DFT results

HSE06 hybrid DFT gives intermetallic RuIrCu [P4/nmm] a D(E) averaged from about 0.2 eV below to about 0.2 eV above EF of 0.532 states/eV per atom.
In experiments on GaSb (zinc blende, F-43m), the highest zone-centre phonon is 225.6 cm⁻¹ (Raman scattering). r2SCAN meta-GGA predicts that wurtzite GaSb (remark: without LO-TO splitting) has a top zone-centre optical mode of 224 cm⁻¹.
TASK predicts that the lanthanum yttrium palladium oxide LaY3Pd4O10 [Pm] (under biaxial strain of -2.4% in the (001) plane) has a calculated smallest direct gap of 1.932 eV.
GW (G0W0 from HSE06) predicts that SeICl [P1] has a calculated smallest direct gap of 2.741 eV.